Simulation summary

compound; symmetry; case; functional; volume per atom [Å³ per atom]; measured
AgNO3; R3c; -; DFT-PBEsol; 12.7; AgNO3 (Pbca): volume = 12.97 Å³/atom (diffraction)
monoclinic Zr4V3CrGe4; C2/m; -; optPBE-vdW; 16.9; -
trigonal TiMnTe4; P-3m1; -; DFT (LDA); 24.8; -
tetragonal NbCu2Zn3; P4/mmm; -; AM05; 13.4; -
CsAuPbTe2; Cmme; -; DFT (LDA); 36.0; -
hexagonal LuIr; P63/mmc; -2.4% uniaxial strain along [0001]; AM05; 21.2; unstrained LuIr (Pm-3m): volume = 18.50 Å³/atom (diffraction)
monoclinic Al2BiSbTe4; P2/m; -; DFT (LDA); 27.1; -
orthorhombic ordered Hf0.75Zr0.25Pd2; Immm; -; DFT-PBEsol; 16.6; -
PtPd2Cd; P4/mmm; -; DFT-PBEsol; 15.6; -
Sr2GaAuN; P4/mmm; -; SCAN+rVV10; 22.2; -
orthorhombic ordered Lu2Se1.5S1.5; Pmc21; -; DFT-r2SCAN; 22.0; -
orthorhombic NbNi2Si2; Fmmm; -; DFT-PBEsol; 12.7; -